Benchmark for Zn2(TeO3)Cl2 (Pccn)

Volume. Calculations give 18.91 Å³/atom with r2SCAN+rVV10 and 19.1 Å³/atom with r2SCAN+D4. In the lab it is 19.34 Å³/atom (123 K, diffraction).